First-principles data

HgZn$_{2}$S$_{2}$Se (Imm2), (100) slab, 3.9 Å slab / PBEsol / E$_{vac}$ − E$_{VBM}$ 5.81 eV
SrPbTi$_{2}$O$_{6}$ (Fm$\bar{3}$m) / PBE / bulk modulus B$_{0}$ 171 GPa
GaAlP2 (R3m), under -2.4% of biaxial strain in the (0001) plane ({111} on the underlying cubic axes) / PBEsol / a-axis lattice constant 3.765 Å / lattice parameter c 38.26 Å
Pb$_{2}$ScNbO$_{6}$ (Amm2), neutral copper in an interstitial position, 30-site supercell / PBEsol / calculated widest gap in the density of states around E$_{F}$ 0.916 eV / calculated HOMO-LUMO energy gap ΔE$_{HL}$ 0.000 eV; vs observed: undoped Pb2ScNbO6 (alloy, Pm-3m): band gap 3.2 eV (optical absorption edge)
NiAl$_{7}$ (P$\bar{6}$m2), (11$\bar{2}$0) slab, 4.2 Å slab / PBEsol (remark: doubtful) / DOS near E$_{F}$ (about ±0.2 eV) 0.436 states/eV per atom
La$_{5}$Sb$_{3}$ (P6$_{3}$/mcm), neutral lanthanum self-interstitial, 32-atom cell, Sb-rich growth conditions / r²SCAN / E$_{form}$ 3.27 eV
SiO$_{2}$, slab model of the (110) surface, film thickness ~9 Å / optB88-vdW / EA 4.40 eV
InGaP2 (Pmn21), (100) surface, 8.0 Å film / rSCAN / EA 4.01 eV
GeSiO$_{4}$ (P$\bar{4}$2$_{1}$m), (100) slab, 4.3 Å slab / LDA / EA 5.95 eV
ScIn$_{2}$Cu$_{3}$O$_{6}$ (C2/m), (010) slab, 14.8 Å slab / PW91 / E$_{vac}$ − E$_{VBM}$ 4.40 eV
PtTe2 (P-3m1), Bi substituting for Te, 1 in 18 / LDA (remark: doubtful: it includes the strain energy of another functional's geometry) / substitution energy E$_{sub}$ 0.08 eV
TaVC (P3m1) / PBEsol / E$_{form}$ -0.53 eV atom⁻¹
Al$_{2}$PSb (R3m), (11$\bar{2}$0) slab, 4.1 Å slab / LAK / EA 3.50 eV
tellurantimony (Sb$_{2}$Te$_{3}$), selenium-on-tellurium substitution (3-fold site), 1-in-21 replacement / r2SCAN+D3(BJ) / substitution energy E$_{sub}$ -0.14 eV
GeSiN2O (P21), (100) surface, 9.6 Å film / PBE+D3(BJ) / calculated bandgap 2.82 eV
Bi$_{2}$Sb$_{2}$Se$_{3}$Te$_{3}$ (Cm) / PET-OMat-S (machine-learned potential) (remark: doubtful: it includes the strain energy of another functional's geometry) / E$_{form}$ -0.22 eV atom⁻¹
Al5In3Ga4As12 (P1) / PBE+D4 (remark: doubtful: it includes the strain energy of another functional's geometry) / E$_{form}$ -0.29 eV atom⁻¹
K2PdO2 (Immm), (010) surface, 5.3 Å film / PBEsol / E$_{vac}$ − E$_{VBM}$ 1.57 eV
ScAlN2 (P4/mmm), (110) surface, 10.7 Å film / PBEsol / EA 2.45 eV
In$_{3}$SbBi$_{2}$ (Pmm2), neutral indium monovacancy (site 3 of 4), pure-element reservoirs, 24-atom supercell / PET-OMAD-S (machine-learned potential) / E$_{form}$ 0.58 eV
Al$_{2}$NP (R$\bar{3}$m), (11$\bar{2}$0) slab, 7.8 Å slab / r²SCAN / DOS near E$_{F}$ (about ±0.2 eV) 0.248 states/eV per atom
Ge3Sn (P3m1) / WC / DOS near E$_{F}$ (about ±0.2 eV) 0.070 states/eV per atom
Mo$_{3}$WS$_{8}$ (Imm2) / PBE0 / calculated widest gap in the density of states around E$_{F}$ 1.896 eV / calculated HOMO-LUMO energy gap ΔE$_{HL}$ 1.896 eV
NbVMoO8 (Cm), F substituting for O (site 5 of 8), 12.5% F / r²SCAN / calculated HOMO-LUMO energy gap ΔE$_{HL}$ 0.000 eV
η-AuSn4 (Ccce) / PBEsol (remark: doubtful: it includes the strain energy of another functional's geometry) / E$_{form}$ -0.12 eV atom⁻¹; vs observed: AuSn4 (Aea2): formation enthalpy -39.5 kJ/mol (by solution calorimetry)
rhombohedral NaNbO$_{3}$ (R3c) / AM05 / calculated bandgap 2.52 eV; vs observed: NaNbO3 (Pbcm): band gap 3.4 eV (photoconductivity)
TiTaSi$_{4}$ (F222), (110) slab, 4.2 Å slab / PBE / work function φ 4.08 eV
MgCd$_{2}$Te$_{2}$S (Imm2) / PET-MAD-S 1.6 (machine-learned potential) / cell volume per atom 30.8 Å³/atom
Cd$_{6}$SSe$_{3}$Te$_{2}$ (P3m1) / LDA (remark: doubtful: it includes the strain energy of another functional's geometry) / E$_{form}$ -0.46 eV atom⁻¹
Ga2Al3P4As (Cm) / PBE0@PBE / calculated widest gap in the density of states around E$_{F}$ 2.502 eV / calculated HOMO-LUMO energy gap ΔE$_{HL}$ 2.502 eV
Al$_{2}$TeSe (R3m), atomically thin sheet, 3L / HSE06@PBE (remark: doubtful) / E$_{vac}$ − E$_{VBM}$ 5.65 eV
TiNbCo4 (F-43m), neutral Co vacancy, 24-atom cell / PBEsol / DOS near E$_{F}$ (about ±0.4 eV) 1.469 states/eV per atom